SmTl (Pm-3m): theory against experiment

Volume. In the lab it is 28.09 Å³/atom (diffraction). Calculations give 28.85 Å³/atom with PET-OMat-S (machine-learned potential), 28.8 Å³/atom with DFT-PBE, 29.07 Å³/atom with DFT-PBEsol, 28.92 Å³/atom with SevenNet-l3i5 (machine-learned potential) and 28.32 Å³/atom with DFT-r2SCAN.

Lattice constant a. Measurements give 3.83 Å (diffraction) and 3.813 Å (CsCl type, 298 K). Calculations give 3.875 Å with DFT-PBEsol.